Compound & Symmetry & Case & Method & Result & experimental value \\
\hline
trigonal Mg$_3$Y$_3$PtPd$_2$ & P31m, no. 157 & Ag on the Mg site, 1 in 9 & DFT-HSE06 & substitution energy 0.21 eV & - \\
tetragonal PdPb$_2$ & I4/mcm, no. 140 & - & MACE-MPA-0 (machine-learned potential) & volume 24.3 Å³/atom & volume = 22.95 Å³/atom (diffraction) \\